Simulation summary

Y6Hg2AlIn3 (I4mm) | HISS | average volume per atom: 25.7 Å³ per atom
Be5Co (F-43m, no. 216) | DFT (PBEsol) | average volume per atom: 7.9 Å³ per atom
Ca3Pb6BiSb2 (C2/m) | r2SCAN meta-GGA | average volume per atom: 29.7 Å³ per atom
CH3Cl (Cmc2_1, no. 36), at 3 GPa | optB88-vdW | average volume per atom: 9.7 Å³ per atom
BaRhSiGe2 (Fmm2) | MACE-MPA-0 (machine-learned potential) | average volume per atom: 21.0 Å³ per atom
BeP (C2/m, no. 12) | AM05 | average volume per atom: 14.6 Å³ per atom
Zr2TiRh9 (P-3m1) | r2SCAN meta-GGA | average volume per atom: 14.8 Å³ per atom
SrSn2Sb2 (R-3m, no. 166) | DFT (PBEsol) | average volume per atom: 36.3 Å³ per atom
GaTe (Fmm2, no. 42) | vdW-DF-C09 | average volume per atom: 30.4 Å³ per atom; vs experiment: GaTe (C2/m): volume = 29.94 Å³/atom (diffraction)
CaAuLi (Imm2), at 3 GPa | HSE06 hybrid DFT | average volume per atom: 21.0 Å³ per atom
Pb2ZnSnTe4 (R-3m, no. 166) | r2SCAN meta-GGA | average volume per atom: 31.2 Å³ per atom
HfAgGa2 (P4/mmm, no. 123) | DFT (PBEsol) | average volume per atom: 16.8 Å³ per atom
CsRbSn2Br6 (R32, no. 155) | r2SCAN+D3(BJ)-ATM | average volume per atom: 38.0 Å³ per atom
GaBNP (P3m1, no. 156), at 6 GPa | SevenNet-0 (machine-learned potential) | average volume per atom: 11.8 Å³ per atom
ordered SnS0.5Se1.5 (Pm, no. 6) | r2SCAN+D3(BJ) | average volume per atom: 25.5 Å³ per atom
TiRhCu (C2/c, no. 15) | r2SCAN+D3(BJ)-ATM | average volume per atom: 13.7 Å³ per atom